Computed values

compound & space group & system & functional & calculated band gap [eV] & experimental value \\
\hline
orthorhombic AlNZr$_{3}$ & Cmcm & - & DFT-LDA & 0.00 & - \\
1T-PdSe$_{2}$ & P-3m1 & applied [0001]–[1-100] shear of +3.6% & DFT-LDA & 0.00 & unstrained PdSe2 (layered pentagonal, Pbca): band gap 0.49 eV (300 K, photoconductor spectral response) \\
hexagonal Au$_{2}$Sr & P6/mmm & in the BaAu$_{2}$ lattice & OFR2 & 0.00 & - \\
tetragonal AlMn & P4/mmm & uniaxial ε_[110] = +3%, ε$_{⊥}$ = 0 & PBEsol+SOC & 0.00 & - \\